[r2SCAN+rVV10] ferroselite (iron diselenide): total magnetic moment per atom = 0.00 μB/atom
[HSE06 with spin-orbit coupling] K2Au2SnS4 [P-1, No. 2], structure relaxed with r2SCAN+rVV10: theoretical band gap = 2.61 eV; vs experiment: band gap = 2.78 eV
[hybrid DFT (HSE06)] trirutile zinc tantalate: theoretical band gap = 4.51 eV; vs experiment: ZnTa2O6 (Pbcn): band gap = 4.36 eV
[PBE+U] orthopyroxene-type manganese metagermanate: lattice parameter along the a axis = 5.571 Å, unit-cell parameter b = 19.595 Å, unit-cell edge length c = 9.443 Å; vs experiment: a = 5.477, b = 19.267, c = 9.248 Å (diffraction, on the paper's own axes)